Q: What does GGA-PBE give for Mg10GeBi (C2) (at 3 GPa)?
A: The cell parameter a is 10.75 Å, the lattice constant b is 5.370 Å, the c-axis length is 9.364 Å, the calculated density is 3.384 g/cm^3, the mean NN distance is 3.025 Å and the smallest first-neighbour distance of germanium is 2.997 Å.

Task: estimate the r²SCAN result for an ultrathin sheet of In5GaSe6 (indium gallium selenide).
Answer: cell parameter a 3.987 Å, lattice constant b 20.75 Å, mean NN distance 2.600 Å, vertical height h between the lowest and highest atoms 5.413 Å, smallest first-neighbour distance of selenium 2.465 Å and first-shell Se bond distance (max.) 2.670 Å

Q: What does GGA-PBEsol give for the Hf-Pt-Ni-Sn compound Hf2PtNiSn2 (R3m) (-0.75% equibiaxial strain in (0001))?
A: The cell parameter a is 4.336 Å, the c-axis length is 21.52 Å, the calculated density is 12.06 g/cm^3, the mean NN distance is 2.627 Å, the smallest first-neighbour distance of platinum is 2.679 Å and the first-shell Pt bond distance (max.) is 2.751 Å.

Task: estimate the GGA-PBE result for the Dy-Mn-Ga compound Dy3Mn2Ga3 (Cmcm).
Answer: cell parameter a 4.299 Å, lattice constant b 10.97 Å and c-axis length 14.18 Å

In the lab, unstrained Mg (P63/mmc) shows a = 3.209, c = 5.21 Å (298 K) and a density of 1.74 g/cm³ (cast).
Task: estimate the GGA-PBEsol result for alpha-magnesium (+1% equibiaxial strain in (0001)).
Answer: cell parameter a 3.220 Å, c-axis length 5.076 Å, calculated density 1.771 g/cm^3, mean NN distance 3.146 Å, smallest first-neighbour distance of magnesium 3.146 Å and first-shell Mg bond distance (max.) 3.220 Å

Task: estimate the PBE+D3(BJ) result for SnPt2Se6 (tin platinum selenide) (P-3m1) (-1.6% [1-100] uniaxial strain).
Answer: cell parameter a 3.756 Å, c-axis length 15.73 Å, calculated density 8.402 g/cm^3, mean NN distance 2.581 Å, smallest first-neighbour distance of platinum 2.513 Å and first-shell Pt bond distance (max.) 2.535 Å

Q: What does r2SCAN+D3(BJ) give for Hf3Ta2Se8Te2 (P3m1) (under an applied pressure of 2 GPa)?
A: The cell parameter a is 3.637 Å, the c-axis length is 30.83 Å, the calculated density is 8.391 g/cm^3, the mean NN distance is 2.648 Å, the smallest first-neighbour distance of tantalum is 2.614 Å and the first-shell Ta bond distance (max.) is 2.615 Å.

Q: What does LDA give for CuZnO2 (copper zinc oxide) (P-4m2) (+2% equibiaxial strain in (001))?
A: The cell parameter a is 3.236 Å, the c-axis length is 8.465 Å, the calculated density is 6.030 g/cm^3, the mean NN distance is 1.927 Å, the smallest first-neighbour distance of oxygen is 1.902 Å and the first-shell O bond distance (max.) is 1.956 Å.

Task: estimate the GGA-PBEsol result for Pt2Ni2GeSi3 (Pm).
Answer: cell parameter a 5.321 Å, lattice constant b 3.505 Å, c-axis length 5.892 Å, calculated density 10.04 g/cm^3, mean NN distance 2.347 Å and β angle of the conventional unit cell 90.26 °

In experiments on InGaZnO4 (R-3m), the density is 6.1 g/cm³ (single crystal, epitaxial film, X-ray reflectivity).
Q: What does GGA-PBEsol give for IGZO (InGaZnO4) (R3m) (-1.2% [0001] uniaxial strain)?
A: The cell parameter a is 3.331 Å, the c-axis length is 25.49 Å, the calculated density is 6.385 g/cm^3, the mean NN distance is 1.980 Å, the smallest first-neighbour distance of zinc is 1.963 Å and the first-shell Zn bond distance (max.) is 1.995 Å.

Q: What does GGA-PBE give for Sc4AlN5 (scandium aluminum nitride) (I4/mmm)?
A: The cell parameter a is 3.154 Å, the c-axis length is 22.08 Å, the calculated density is 4.186 g/cm^3, the mean NN distance is 2.150 Å, the smallest first-neighbour distance of aluminum is 2.077 Å and the first-shell Al bond distance (max.) is 2.230 Å.

Q: What does GGA-PBE give for Mn3As2P10 (P21/c)?
A: The cell parameter a is 4.856 Å, the lattice constant b is 13.85 Å, the c-axis length is 7.119 Å and the β angle of the conventional unit cell is 102.4 °.

Task: estimate the rVV10 result for Hg2SSe (Amm2).
Answer: cell parameter a 3.917 Å, lattice constant b 3.803 Å, c-axis length 13.50 Å, calculated density 8.460 g/cm^3, mean NN distance 2.733 Å and min. NN distance for Hg 2.657 Å

Q: What does PBE+D3(BJ) give for B2NP (Cm) (-2.4% uniaxial strain along [001])?
A: The cell parameter a is 5.739 Å, the lattice constant b is 2.749 Å, the c-axis length is 4.836 Å, the calculated density is 2.932 g/cm^3, the mean NN distance is 1.605 Å and the smallest first-neighbour distance of nitrogen is 1.507 Å.

Task: estimate the GGA-PBEsol result for Pd2GeSi (P21) (+2.4% equibiaxial strain in (001)).
Answer: cell parameter a 5.083 Å, lattice constant b 4.832 Å, c-axis length 4.929 Å, calculated density 8.671 g/cm^3, mean NN distance 2.507 Å and smallest first-neighbour distance of palladium 2.458 Å

Task: estimate the r²SCAN result for HfTi3O8 (hafnium titanium oxide) (Immm) (+2.4% equibiaxial strain in (001)).
Answer: cell parameter a 6.200 Å, lattice constant b 6.718 Å, c-axis length 6.557 Å, calculated density 5.474 g/cm^3, mean NN distance 1.990 Å and smallest first-neighbour distance of titanium 1.973 Å

Q: What does r²SCAN give for Ag2Ta8O21 (silver tantalum oxide) (C2/m)?
A: The cell parameter a is 10.71 Å, the lattice constant b is 6.478 Å, the c-axis length is 10.29 Å, the calculated density is 9.444 g/cm^3, the mean NN distance is 1.985 Å and the β angle of the conventional unit cell is 100.1 °.

Q: What does GGA-PBE give for the Zr-V-W compound ZrVW (Imma) (-0.5% equibiaxial strain in (001))?
A: The cell parameter a is 5.276 Å, the lattice constant b is 5.298 Å, the c-axis length is 7.529 Å, the calculated density is 10.29 g/cm^3, the mean NN distance is 2.795 Å and the smallest first-neighbour distance of vanadium is 2.649 Å.

Task: estimate the GGA-PBE result for Nb2Ta3Ru3 (R-3m) (at 12 GPa).
Answer: cell parameter a 5.882 Å, c-axis length 12.79 Å, calculated density 13.41 g/cm^3, mean NN distance 2.725 Å, smallest first-neighbour distance of tantalum 2.725 Å and first-shell Ta bond distance (max.) 2.941 Å

Experiment gives Co (Fm-3m) a = 3.548 Å (β (fcc), 298 K) and a density of 8.7 g/cm³ (α, fcc, high-temperature phase).
Q: What does GGA-PBE give for fcc cobalt?
A: The cell parameter a is 3.523 Å, the calculated density is 8.955 g/cm^3, the mean NN distance is 2.491 Å, the smallest first-neighbour distance of cobalt is 2.491 Å and the first-shell Co bond distance (max.) is 2.491 Å.

Task: estimate the GGA-PBE result for Ba2TiVS6 (barium titanium vanadium sulfide) (P-3m1) (-2% equibiaxial strain in (0001)).
Answer: cell parameter a 6.651 Å, c-axis length 5.703 Å, calculated density 4.300 g/cm^3, mean NN distance 2.571 Å, smallest first-neighbour distance of barium 3.326 Å and first-shell Ba bond distance (max.) 3.487 Å

In experiments on HfC (Fm-3m), the density is 12.2 g/cm³ (ceramic, listed as bulk density).
Task: estimate the GGA-PBE result for hafnium carbide (HfC) (P63mc).
Answer: cell parameter a 3.664 Å, c-axis length 10.82 Å, calculated density 10.06 g/cm^3, mean NN distance 2.160 Å, smallest first-neighbour distance of carbon 2.137 Å and first-shell C bond distance (max.) 2.205 Å

Experiment gives RhBi2 (P21/c) a = 6.921, b = 6.795, c = 6.961 Å (on the paper's own axes). Experiment gives unstrained RhBi2 (α, P21/c) a density of 11.86 g/cm³ (pycnometric).
Task: estimate the r²SCAN result for RhBi2 (P21/c) (+1.5% biaxial strain in the (001) plane).
Answer: cell parameter a 7.059 Å, lattice constant b 6.969 Å, c-axis length 6.976 Å, calculated density 11.40 g/cm^3, mean NN distance 2.731 Å and smallest first-neighbour distance of rhodium 2.702 Å

Q: What does GGA-PBEsol give for Mo3Ru3P2 (molybdenum ruthenium phosphide) (Pm) (under an applied pressure of 4 GPa)?
A: The cell parameter a is 5.018 Å, the lattice constant b is 2.941 Å, the c-axis length is 7.488 Å, the calculated density is 9.811 g/cm^3, the mean NN distance is 2.417 Å and the smallest first-neighbour distance of ruthenium is 2.298 Å.

Q: What does GGA-PBEsol give for CoCuSi4 (cobalt copper silicide) (R-3m)?
A: The cell parameter a is 3.853 Å, the c-axis length is 18.82 Å, the calculated density is 4.833 g/cm^3, the mean NN distance is 2.312 Å, the smallest first-neighbour distance of silicon is 2.274 Å and the first-shell Si bond distance (max.) is 2.729 Å.

Measurements on unstrained SiO2 (amorphous, fused quartz glass) find a density of 2.2 g/cm³ (293 K).
Task: estimate the r²SCAN result for silica (SiO2) (C2/c) (-0.75% [100] uniaxial strain).
Answer: cell parameter a 8.866 Å, lattice constant b 4.867 Å, c-axis length 8.715 Å, calculated density 2.301 g/cm^3, mean NN distance 1.607 Å and smallest first-neighbour distance of oxygen 1.602 Å

In experiments on unstrained ZrCo6Ge6 (P6/mmm), a = 5.061, c = 7.808 Å (diffraction) and the density is 8.45 g/cm³.
Q: What does GGA-PBE give for ZrCo6Ge6 (zirconium cobalt germanide) (P6/mmm) (+1% equibiaxial strain in (0001))?
A: The cell parameter a is 5.118 Å, the c-axis length is 7.728 Å, the calculated density is 8.342 g/cm^3, the mean NN distance is 2.453 Å, the smallest first-neighbour distance of cobalt is 2.431 Å and the first-shell Co bond distance (max.) is 2.652 Å.

Q: What does GGA-PBE give for Bi7Sb (R3m) (+2% uniaxial strain along [0001])?
A: The cell parameter a is 9.081 Å, the c-axis length is 12.39 Å, the calculated density is 8.924 g/cm^3, the mean NN distance is 3.059 Å, the smallest first-neighbour distance of bismuth is 3.024 Å and the first-shell Bi bond distance (max.) is 3.100 Å.

Q: What does GGA-PBE give for NaLiTaNbO6 (R3)?
A: The cell parameter a is 5.382 Å, the c-axis length is 13.92 Å, the calculated density is 5.704 g/cm^3 and the mean NN distance is 1.978 Å.

Q: What does GGA-PBEsol give for SrAl2HfO6 (strontium aluminum hafnium oxide) (P4/mmm) (under an applied pressure of 2 GPa)?
A: The cell parameter a is 3.661 Å, the c-axis length is 7.337 Å, the calculated density is 7.024 g/cm^3, the mean NN distance is 1.968 Å and the average of the 12 shortest interatomic distances from the Hf site is 2.480 Å.

Experimentally, Ni2SiO4 (spinel, Fd-3m) has a density of 5.351 g/cm³ (single crystal, 298 K). Experimentally, Ni2SiO4 (Fd-3m) has a = 8.044 Å (296 K, diffraction).
Q: What does GGA-PBE give for nickel orthosilicate (Ni2SiO4) (Fd-3m) (ISPIN = 1)?
A: The cell parameter a is 8.104 Å, the calculated density is 5.229 g/cm^3 and the mean NN distance is 1.789 Å.

Q: What does GGA-PBEsol give for In5AlN6 (indium aluminum nitride) (Cm) (under an applied pressure of 2.5 GPa)?
A: The cell parameter a is 12.68 Å, the lattice constant b is 3.436 Å, the c-axis length is 8.170 Å, the calculated density is 6.617 g/cm^3, the mean NN distance is 2.052 Å and the smallest first-neighbour distance of nitrogen is 1.889 Å.